Simulation summary

According to r2SCAN, Ge1 La2 Ni3 [#187] has a cell volume per atom of 20.1 Å³ per atom.
According to HSE06, Sr5ZrTi4O15 [R-3m] has a cell volume per atom of 12.3 Å³ per atom.
At the r2SCAN level, Ag2 Mg1 Si1 Te4 [#82] shows a cell volume per atom of 31.2 Å³ per atom.
At the r2SCANh level, Ba1 O2 Zn1 [#152] shows a cell volume per atom of 16.7 Å³ per atom. Experiment gives it a volume of 16.84 Å³/atom (diffraction).
According to r2SCAN, NaPtGe3 [I4mm] has a cell volume per atom of 19.8 Å³ per atom.
According to r2SCAN, CoNiSi4 [P4/mmm] has a cell volume per atom of 12.6 Å³ per atom.
According to r2SCAN, Al7 Cu2 Rh1 [#128] has a cell volume per atom of 15.0 Å³ per atom.
At the r2SCAN+rVV10 level, Br3 O2 Rb7 [#139] shows a cell volume per atom of 33.8 Å³ per atom.
According to HSE06, chalcopyrite CuAlS2 has a cell volume per atom of 18.7 Å³ per atom. In experiments on it, the volume is 18.38 Å³/atom (diffraction).
At the r2SCAN level, Na1 O1 Tl1 [#186] shows a cell volume per atom of 20.0 Å³ per atom.
At the r2SCAN level, ordered CuIn0.5Al0.5Se2 [#82] shows a cell volume per atom of 23.1 Å³ per atom.
At the r2SCAN+U level, CuMnVO4 [Cmcm] shows a cell volume per atom of 11.6 Å³ per atom. Experiment gives it a volume of 11.67 Å³/atom (293 K, diffraction).